{"compound": "PbSb", "space_group": "P4/mmm", "method": "DFT (PBEsol)", "cell volume per atom [A^3/atom]": 30.5}
{"compound": "Pt2Ge", "space_group": "P63/mmc", "method": "DFT (PBEsol)", "cell volume per atom [A^3/atom]": 15.3}
{"compound": "YBiSc2In2N6", "space_group": "C2", "system": "at 2 GPa", "method": "SevenNet-0 (machine-learned potential)", "cell volume per atom [A^3/atom]": 13.3}
{"compound": "Cd3Cr2Si4O14", "space_group": "C2", "method": "PBE+U", "cell volume per atom [A^3/atom]": 11.9}
{"compound": "Nb2W2Mo", "space_group": "C2/m", "method": "DFT-LDA", "cell volume per atom [A^3/atom]": 16.0}
{"compound": "Al7InN4P4", "space_group": "Cm", "method": "PET-MAD-S 1.6 (machine-learned potential)", "cell volume per atom [A^3/atom]": 15.4}
{"compound": "monoclinic WO3", "space_group": "P21/c", "system": "4 GPa", "method": "PET-MAD-S 1.6 (machine-learned potential)", "cell volume per atom [A^3/atom]": 12.6, "experimental value": "WO3 (P21/c) at ambient pressure: volume = 13.24 Å³/atom (diffraction)"}
{"compound": "dhcp Pd", "space_group": "P63/mmc", "method": "DFT (PBE)", "cell volume per atom [A^3/atom]": 15.3, "experimental value": "Pd (Fm-3m): volume = 14.71 Å³/atom (diffraction)"}
{"compound": "Y2OTe2", "space_group": "P-6m2", "system": "-2% uniaxial strain along [0001]", "method": "SevenNet-0+D3(BJ) (machine-learned potential)", "cell volume per atom [A^3/atom]": 26.7}
{"compound": "MgSnZn2O4", "space_group": "C2/m", "system": "8 GPa", "method": "DFT (PBE)", "cell volume per atom [A^3/atom]": 11.3}
{"compound": "Fe2Si3", "space_group": "P-4c2", "system": "(001) plane strained biaxially by +1.5%", "method": "DFT (PBEsol)", "cell volume per atom [A^3/atom]": 11.9}
{"compound": "YAlBN3", "space_group": "P3m1", "method": "MACE-MPA-0 (machine-learned potential)", "cell volume per atom [A^3/atom]": 11.4}
{"compound": "Mn2NiAuSb2", "space_group": "R3m", "method": "DFT (PBEsol)", "cell volume per atom [A^3/atom]": 18.8}
{"compound": "ZnCdTe2", "space_group": "R3m", "method": "MACE-MPA-0 (machine-learned potential)", "cell volume per atom [A^3/atom]": 33.2}
{"compound": "Cu6SnGa", "space_group": "Pmm2", "method": "PET-MAD-S 1.6 (machine-learned potential)", "cell volume per atom [A^3/atom]": 13.1}
{"compound": "Ta3Mo", "space_group": "P2/m", "method": "PET-MAD-S 1.6 (machine-learned potential)", "cell volume per atom [A^3/atom]": 17.5}